Calculated properties

* rhombohedral ScGeS₃ [R3̄, No. 148]: rev-vdW-DF2 net moment 0.00 μB per atom
* hexagonal Ba₃Ti₃O₆(BO₃)₂ [P6̄2m, No. 189]: DD-r²SCANH with spin-orbit coupling excess of the least direct gap over the band gap by DD-r2SCANH 0.44 eV
* triclinic MgIn₂Se₄ [P1̄, No. 2]: r²SCAN+rVV10 energy of formation -0.92 eV per atom
* tetragonal SbBO₄ [I4̄, No. 82]: r²SCAN+rVV10 computed least direct gap 3.70 eV
* Pb3Nb6Si4O26 [P31m]: r2SCAN net moment 0.00 μB per atom
* defect chalcopyrite CdAl2S4 [I-4]: r2SCAN density 3.07 g/cm³, energy above competing phases -42 meV/atom, cohesive energy 4.03 eV/atom [expt.: density = 3.06 g/cm³ (thiogallate)]
* cubic CuZnSb [F4̄3m, No. 216]: HSE06 density 7.06 g/cm³, energy above competing phases 167 meV/atom
* rhombohedral AgPF₆ [R3̄, No. 148]: r²SCAN+rVV10 energy of formation -2.48 eV per atom
* rhombohedral SrPdCl₆ [R3̄m, No. 166]: r²SCAN+rVV10 hole mass in the heaviest direction 3.61 mₑ, holes' distance to the next band at their edge 0.55 eV, electrons' least distance to the next band, among the states near their edge 0.00 eV, holes' least distance to the next band, among the states near their edge 0.39 eV, greatest mass of either carrier in any direction 3.61 mₑ, greater of the two carriers' density-of-states masses 2.84 mₑ
* monoclinic Li₂PdI₆ [C2/m, No. 12]: HSE06 with spin-orbit coupling excess of the least direct gap over the band gap by HSE06 with spin-orbit coupling 0.19 eV, narrowing of HSE06's band gap by spin-orbit coupling 0.10 eV
* orthorhombic Na₂CuP [Cmcm, No. 63]: r²SCAN+rVV10 volume 19.1 Å³ per atom [expt.: volume = 20.05 Å³/atom (diffraction)]
* Cs4BaI6 [Immm]: HSE06 computed band gap 4.51 eV
* cubic Pt₄Zn₅Ge₃ [P4̄3m, No. 215]: anisotropic Eliashberg theory in r²SCAN superconducting temperature by anisotropic Eliashberg theory in r2SCAN 3.3 K
* tetragonal Ba₈HfSn₇O₂₄ [I4/mmm, No. 139]: r2SCAN energy of formation -2.62 eV per atom
* orthorhombic Rb₃TaO₄ [Cmc2₁, No. 36]: HSE06 computed least direct gap 4.97 eV
* Cs2Pd3Se4 [Fmmm]: HSE06 computed band gap 1.81 eV
* rhombohedral BaBi₃Po₆ [R3̄m, No. 166]: r²SCAN+rVV10 net moment 0.00 μB per atom
* LiNbO3-type LiTaO₃: HSE06 energy of formation -2.80 eV per atom [expt.: formation enthalpy = -1416 kJ/mol (rhombohedral, powder, 298 K, oxide melt solution calorimetry with thermochemical cycle)]
* tetragonal RhAuZn₂ [P4/mmm, No. 123]: r²SCAN with the coupling to phonons Sommerfeld coefficient γ in r2SCAN 1.90 mJ/(mol K²)
* monoclinic ThTi₂O₆ [C2/c, No. 15]: HSE06 computed least direct gap 5.06 eV
* orthorhombic PbTeS₃ [P2₁2₁2₁, No. 19], temperature: 300: Boltzmann equation in PET-MAD, on a structure that the potential relaxed and DFT didn't mean lattice thermal conductivity at 300 K by the Boltzmann equation in a learned potential 0.40 W/(m K), lattice thermal conductivity in its best direction at 300 K by the Boltzmann equation in a learned potential 0.48 W/(m K), lattice thermal conductivity in its worst direction at 300 K by the Boltzmann equation in a learned potential 0.34 W/(m K), ratio of the best direction's lattice thermal conductivity to the worst's at 300 K by the Boltzmann equation in a learned potential 1.41, mean lattice thermal conductivity with one isotope of each element at 300 K by the Boltzmann equation in a learned potential 0.40 W/(m K), mean width of the phonons, as a share of their frequency, at 300 K by the Boltzmann equation in a learned potential 7.5 %
* Tl3Bi2I9 [P-3m1]: r²SCAN+rVV10 density 5.76 g/cm³, energy above competing phases 97 meV/atom, cohesive energy 2.32 eV/atom
* rhombohedral Sc₃Be₂Si₂As [R3̄m, No. 166]: r²SCAN+rVV10 volume 16.2 Å³ per atom
* tetragonal Nb₂Sn [I4/mmm, No. 139]: r²SCAN, from the optical spectrum plasma energy of the free electrons 3.98 eV